Simulation summary

r2SCAN+rVV10 predicts that Ba2Ga2Se5 (Pbca) has a formation energy of -1.53 eV per atom.
HSE gives Ga3AlSbAs3 (R3m) a formation energy of -0.40 eV per atom.
r²SCAN gives Cu24Al7As (Pm-3m) a bulk modulus of 149 GPa.
HSE06 with spin-orbit coupling gives cubic K2Sn2O3 a computed band gap of 1.74 eV.
HSE gives CaPd3O7 (R-3) a computed band gap of 2.65 eV.
r2SCANh predicts that In15Ga16Sn2P31 (R3m) (non-spin-polarized) has a volume of 23.2 Å³ per atom.
a learned potential, on slabs that it relaxed and DFT didn't predicts that Ca5Sb3 (P63/mcm) (face: (0 0 1)) has a mean surface energy of the equilibrium shape, from slabs that a learned potential relaxed and DFT didn't of 0.72 J/m², a share of the equilibrium shape on its main form of face, from slabs that a learned potential relaxed and DFT didn't of 40 %, a flatness of the equilibrium shape, from slabs that a learned potential relaxed and DFT didn't of 1.42, an elongation of the equilibrium shape, from slabs that a learned potential relaxed and DFT didn't of 1, a sphericity of the equilibrium shape, from slabs that a learned potential relaxed and DFT didn't of 0.94 and a share of the equilibrium shape on {001}, from slabs that a learned potential relaxed and DFT didn't of 5 %.
r2SCAN+rVV10 gives Rb2Ba2Te3 (I213) a net magnetic moment of 0.00 μB per atom.
r2SCAN+U gives LiNi4O8 (C2/m) (remark: the magnetic order is undecided) a net magnetic moment of 0.08 μB per atom.
r²SCAN predicts that the (101) tetragonal PdS surface has a surface energy of 0.94 J/m².
r²SCAN gives K2OsO4 (I4/mmm) (remark: the magnetic order is undecided) a net magnetic moment of 0.18 μB per atom.
r2SCAN+rVV10 predicts that Sn5O8 (Pca21) has a net magnetic moment of 0.00 μB per atom.
r²SCAN predicts that the (001) YPaO4 surface (C2/m) has an adsorption energy of H2O by r2SCAN of -0.65 eV.
r²SCAN predicts that Sr2Y2O5 (Cmcm) has a net magnetic moment of 0.00 μB per atom.
r²SCAN gives the (1-14) surface of Ta5W4C10 (P-1) a surface energy of 1.57 J/m².
HSE gives AgZn3GaS5 (P1) a computed least direct gap of 2.86 eV and a computed band gap with spin-orbit coupling of 2.85 eV.
a Pourbaix diagram (r2SCAN, with tabulated energies of ions and oxides) predicts that ZrAsP (Pnma) (pH: 7) has a driving force to decompose in water at pH 7 and 0 V of 1.88 eV per atom, a share of its atoms other than O and H that dissolve or leave as gas at pH 7 and 0 V of 33 % and a volume of the solids with oxygen that it turns into at pH 7 and 0 V, over its own of 0.7.
r²SCAN predicts that the (140) GdAl surface (Pbcm) has a surface energy of 1.18 J/m².
r²SCAN predicts that RuPdAl2 (Pmma) has a net magnetic moment of 0.00 μB per atom.
r²SCAN gives Ba3Au(PF6)8 (Fmm2) a density of 3.36 g/cm³, an energy above competing phases of 32 meV/atom and a cohesive energy of 4.25 eV/atom.
r2SCAN+rVV10 predicts that MgSnP2 (I-42d) has a shear modulus of 29 GPa and a Young's modulus of 75 GPa.
r²SCAN gives Y2Hf2NbN6 (C2/m) a net magnetic moment of 0.00 μB per atom.
RPBE predicts that the (0001) CaMg2N2 surface (P-3m1) has an adsorption energy of H by RPBE of 0.09 eV.
r2SCAN+rVV10 gives the (001) IrSiS surface (P21/c) a surface energy of 1.38 J/m².